Simulation summary

With LDA, we obtain for Ta3Mo3Pt2 in R32 a density of states within about 0.4 eV of the Fermi level of 0.988 states/eV per atom. With vdW-DF, we obtain for cubic perovskite SrFeO3 in Pm-3m, no. 221 (remark: without LO-TO splitting) a highest zone-center phonon of 487 cm-1. Measurements on it find a highest zone-centre phonon of 559 cm⁻¹ (cubic perovskite, 300 K, far-infrared ellipsometry). With HSE06, we obtain for Y2PdSn in Amm2, no. 38 (remark: without LO-TO splitting) a highest zone-center phonon of 187 cm-1. Calculations on Y2CuAl in Fm-3m, no. 225 with WC (remark: without LO-TO splitting) yield a highest zone-center phonon of 250 cm-1. Calculations on GeHf3C3Sn in Amm2, no. 38 with BEEF-vdW yield a volume of 19 Å³/atom. Calculations on KRb2Ag3Sb2 in R-3m, no. 166 with r2SCAN yield a hole mass (harmonic mean over directions) of 0.749 m_e, a highest zone-centre vibration of the computed cell of 196.4 cm⁻¹ and an energy of mixing from K3Ag3Sb2 and Rb3Ag3Sb2 in the R-3m structure of 18.93 meV/atom. With MS0, we obtain for PdAu2Zn2 in R-3m, no. 166 a formation energy of -0.3 eV/atom. Calculations on CsZn4BiAs2 in P4/mmm (+2% uniaxial strain along [001], other dimensions held) with HSE06 yield a lowest optical phonon at the zone centre (negative if imaginary) of -38.53 cm⁻¹. With HSE06, we obtain for ordered BeCdSe0.5Te1.5 in Fmm2, no. 42 a theoretical band gap of 2.2 eV. Calculations on ordered Sn0.5Si0.125Ge0.375 in Cm, no. 8 with GFN1-xTB (tight binding) yield a lowest optical phonon at the zone centre (negative if imaginary) of 17.94 cm⁻¹. With r2SCAN, we obtain for Fr2TlScCl6 in Fm-3m, no. 225 (remark: without LO-TO splitting) a highest zone-center phonon of 291 cm-1. With WC, we obtain for Cs2CdH4 in I4/mmm, no. 139 (remark: without LO-TO splitting) a highest zone-center phonon of 1087 cm-1. Calculations on PtPb2 in Fm-3m, no. 225 (keeping the PtIn2 lattice) with PBEsol yield a density of states within about 0.2 eV of the Fermi level of 0.401 states/eV per atom and a mean Fermi velocity of 9.275 10⁵ m/s. With HSE06, we obtain for Sc2O2S in P-3m1 (remark: doubtful: it includes the strain energy of another functional's geometry) a formation energy of -3.3 eV/atom. Experiment gives Sc2O2S (hexagonal, P63/mmc) a formation enthalpy of -1828 kJ/mol (298 K). Calculations on FeIn2 in Fmmm, no. 69 with r2SCAN (remark: not the ground state) yield a volume of 20 Å³/atom. With PBEsol, we obtain for InAlO3 in R3m, no. 160 (P = 3 GPa) (remark: without LO-TO splitting) a highest zone-center phonon of 662 cm-1.